Simulation summary

[MEAM (force field)] Ti2Ni (space group Fd-3m), at 4.5 GPa: atomic volume = 14.2 A^3/atom [measured: Ti2Ni (Fd-3m) at ambient pressure: volume = 15.11 Å³/atom (diffraction)]
[SevenNet-0 (machine-learned potential)] CaMg2Bi2 (space group P-3m1), -4.5% uniaxial strain along [11-20]: atomic volume = 30.6 A^3/atom [measured: unstrained CaMg2Bi2 (P-3m1): volume = 29.76 Å³/atom (diffraction)]
[DFT (PBE)] GeSi2N4 (space group Cc), +1% biaxial strain in the (010) plane: atomic volume = 10.6 A^3/atom
[PET-MAD-S 1.6 (machine-learned potential)] BeCdSeTe (space group P3m1): atomic volume = 25.6 A^3/atom
[revPBE] fluorite-type PtSn2: atomic volume = 23.9 A^3/atom [measured: volume = 22.19 Å³/atom (diffraction)]
[DFT-LDA] BaO (space group P4/nmm): atomic volume = 19.2 A^3/atom
[DFT (PBEsol)] HfNbAlC (space group P-3m1), -1.5% uniaxial strain along [0001]: atomic volume = 15.2 A^3/atom
[CHGNet 0.3.0 (machine-learned potential)] V3RuCo2Si3 (space group Imm2): atomic volume = 14.7 A^3/atom
[DFT (PBEsol)] hcp Mg: atomic volume = 22.5 A^3/atom [measured: volume = 23.24 Å³/atom (diffraction)]
[r2SCAN meta-GGA] SrLuCuS3 (space group Cmcm), -1.5% biaxial strain in the (001) plane: atomic volume = 20.6 A^3/atom [measured: unstrained SrLuCuS3 (Cmcm): volume = 21.15 Å³/atom (298 K, diffraction)]
[PBE+D3] SiO2 (space group Ima2) (remark: doubtful: it relaxed to a cell whose proportions differ from the given one's by over 8%): atomic volume = 16.8 A^3/atom [measured: SiO2 (P3221): volume = 12.58 Å³/atom (298 K, diffraction)]
[rSCAN] B1 LiBr: atomic volume = 20.7 A^3/atom [measured: volume = 20.81 Å³/atom (diffraction)]